DFT results

We ran G0W0+BSE on F6 Ga1 Sb1 (R-3, no. 148) and found that its electron–hole binding energy of the lowest direct excitonic state is 0.928 eV, its first bright exciton energy E_X is 5.782 eV and its real part of the complex refractive index at 589 nm with excitonic effects is 1.723. We ran r2SCAN meta-GGA on TiWRuCo3 intermetallic (R3m, no. 160) and found that its average DOS within approximately ±0.2 eV of the Fermi level is 0.967 states/eV per atom, its spin polarisation of the electronic states near the Fermi level is -7.57 % and its maximum local spin moment is 1.727 Bohr magnetons. When InAlW2O8 (P-3m1) is calculated with AM05 (remark: doubtful), the harmonic average of the effective mass of holes over crystal directions is 2.801 m_e. When the lead aluminum tantalum oxide Pb2AlTaO6 (R-3, no. 148) is calculated with r2SCAN+rVV10, the conduction-band effective mass is 0.89 m_e. When the strontium cobalt tungsten oxide Sr2CoWO6 (Fm-3m, no. 225) is calculated with revTPSS, the average DOS within approximately ±0.2 eV of the Fermi level is 0.425 states/eV per atom, the spin polarisation of the electronic states near the Fermi level is -99.23 % and the maximum local spin moment is 2.619 Bohr magnetons. When Sr2CoWO6 (P21/c) is measured, the ordered moment is 2.35 μB (powder, for Co, 4 K, neutron diffraction). We ran PET-MAD-S 1.6+D3(BJ) (machine-learned potential) on CCl3F3Si (C2/m) (at 6 GPa) and found that its volume per atom is 15.9 Å^3/atom. In the lab, CCl3F3Si (C2/m) at ambient pressure shows a volume of 21.24 Å³/atom (diffraction). When the scandium yttrium gallium nitride ScY2Ga2N5 (Imm2, no. 44) is calculated with r2SCAN meta-GGA, the Voigt–Reuss–Hill shear modulus is 39.20 GPa, the aggregate Young's modulus Y (VRH) is 107.7 GPa, the VRH Poisson's ratio is 0.374, the longitudinal wave velocity of the polycrystalline aggregate is 6.291 km s⁻¹ and the polycrystalline transverse sound velocity is 2.825 km s⁻¹. We ran r2SCAN+D3(BJ) on the zirconium telluride ZrTe5 (Cmcm, no. 63) (+1.5% [001]/[010] shear strain) and found that its E_strained − E_unstrained is 0.049 meV atom⁻¹ and its shear component of the stress tensor is 0.032 GPa.